Computed values

formula; symmetry; system; theory; result; expt.
BaHfS3; C2/m; -; HSE06; "theoretical lowest direct band-gap energy E_dir 1.299 eV; direction-averaged hole mass m_h (harmonic mean) 0.543 m_0"; -
monoclinic Ac1 Na1 Se2 Sr2 Te2; P2/m; +3% [010] uniaxial strain; MN15-L; theoretical lowest direct band-gap energy E_dir 1.450 eV; -
trigonal Ba5 O15 V4; P3̄m1; -; N12-SX; theoretical lowest direct band-gap energy E_dir 2.656 eV; -
SiGe; Imm2; at 2 GPa; HSE06; theoretical lowest direct band-gap energy E_dir 0.842 eV; -
KNaMg2As2; P4mm; -; LDA; theoretical lowest direct band-gap energy E_dir 1.024 eV; -
trigonal Ba1 O8 S1 Se1 Sr1; P3m1; -; vdW-DF-cx; theoretical lowest direct band-gap energy E_dir 4.091 eV; -
zircon-type lutetium orthovanadate; I4₁/amd; +2.4% strain along [001], no Poisson relaxation; HSE06; theoretical lowest direct band-gap energy E_dir 4.395 eV; unstrained LuVO4 (I41/amd): band gap = 3.76 eV (optical absorption)
rhombohedral CaCl₂ (calcium chloride); R3̄m; -; HSE06+D3(BJ); theoretical lowest direct band-gap energy E_dir 6.885 eV; CaCl2 (Pnnm): band gap = 10.5 eV (single crystal, XPS and quantum yield)
orthorhombic ordered In₀.₆Ga₀.₄P₀.₈As₀.₂; Imm2; -; r2SCAN+rVV10; theoretical lowest direct band-gap energy E_dir 1.004 eV; -
tetragonal Al1 As4 B1 Ga2; P4̄2m; -; B3PW91; theoretical lowest direct band-gap energy E_dir 2.027 eV; -
tetragonal Hg1 K2 Se4 Sn1; I4̄2m; (001) in-plane biaxial strain of -1.5%; HSE06; "theoretical lowest direct band-gap energy E_dir 2.424 eV; E_strained − E_unstrained 1.883 meV/atom; average of the two in-plane principal stresses (tension taken as positive) -0.703 GPa"; -
zircon-type lutetium phosphate; -; -; optB88-vdW; theoretical lowest direct band-gap energy E_dir 6.134 eV; optical gap = 8.6 eV (host exciton creation energy)
rhombohedral ordered AlP₀.₈As₀.₂; R3m; -; B1WC; theoretical lowest direct band-gap energy E_dir 3.177 eV; -
monoclinic ordered Sc₀.₄In₀.₂Al₀.₄N; C2/m; (001) in-plane biaxial strain of +2%, no out-of-plane cell relaxation; HISS; theoretical lowest direct band-gap energy E_dir 3.838 eV; -
zinc-blende BP; F-43m; +1% uniaxial strain along [110]; GLLB-SC; theoretical lowest direct band-gap energy E_dir 3.929 eV; BP (F-43m): smallest direct gap = 4.25 eV (film, photo- and electroreflectance)
tetragonal SiBr₄ (silicon tetrabromide); I4̄2m; at a pressure of 1 GPa; HSE06+D3; theoretical lowest direct band-gap energy E_dir 5.566 eV; -
cubic ordered Ga₀.₂₅Al₀.₇₅N; P4̄3m; (001) in-plane biaxial strain of +1.5%, no out-of-plane cell relaxation; HSE06; theoretical lowest direct band-gap energy E_dir 4.532 eV; Ga0.25Al0.75N (alloy, P63mc): band gap = 5.2 eV (film, doped, 295 K, photoluminescence)
K2AgOBr; P4/mmm; on the lattice of K2NaOBr; DD-RSH-CAM; theoretical lowest direct band-gap energy E_dir 4.080 eV; -
YHBrI; P63mc; -; RS-DDH; theoretical lowest direct band-gap energy E_dir 4.791 eV; -
tetragonal Al1 O4 Rb1 Si1; I4̄; constrained to the KAlSiO₄ lattice; HSE06; theoretical lowest direct band-gap energy E_dir 6.491 eV; -
rhombohedral As1 Ba1 Bi1 O6 Sr1; R3; -; PBEsol; theoretical lowest direct band-gap energy E_dir 2.485 eV; -
CsKH2I4; I422; -; DD-RSH-CAM; theoretical lowest direct band-gap energy E_dir 5.966 eV; -
orthorhombic GaS (gallium(II) sulfide); Pnnm; -; HSE06; theoretical lowest direct band-gap energy E_dir 2.922 eV; GaS (phase not stated): smallest direct gap = 3.05 eV (single crystal, 77 K)
cubic ordered Mg₀.₇₅Cd₀.₂₅Te; P4̄3m; at a pressure of 4 GPa; r2SCAN; theoretical lowest direct band-gap energy E_dir 2.652 eV; Mg0.75Cd0.25Te (alloy, F-43m): band gap = 2.8 eV (film)
rhombohedral Ca1 H1 Mg1 P1; R3̄m; -; HSE06; theoretical lowest direct band-gap energy E_dir 3.141 eV; -
trigonal S1 Sr3 Te2; P3̄m1; -; HSE06; theoretical lowest direct band-gap energy E_dir 3.169 eV; -
3R delafossite YCuO₂; -; (112̄0) in-plane biaxial strain of -1%; PBEsol; theoretical lowest direct band-gap energy E_dir 2.613 eV; -
CdZn3Se3Te; Pmm2; +2.4% uniaxial strain along [010], other dimensions held; PBEsol; theoretical lowest direct band-gap energy E_dir 0.668 eV; -
orthorhombic Lu1 N2 O1 Ta1; Pmc2₁; -; r2SCAN+rVV10; theoretical lowest direct band-gap energy E_dir 2.309 eV; -
rhombohedral Ag1 Lu1 S1 Se1; R3̄m; (112̄0) in-plane biaxial strain of -1.5%; HSE06; theoretical lowest direct band-gap energy E_dir 2.412 eV; -
orthorhombic Ga5 Sb3 Te3; Pmm2; -; r2SCAN; theoretical lowest direct band-gap energy E_dir 0.391 eV; -
gamma-Sr₂GeSe₄; -; (001) in-plane biaxial strain of -2.25%; GLLB-SC; theoretical lowest direct band-gap energy E_dir 2.967 eV; unstrained Sr2GeSe4 (Ama2): band gap = 2.0 eV (optical)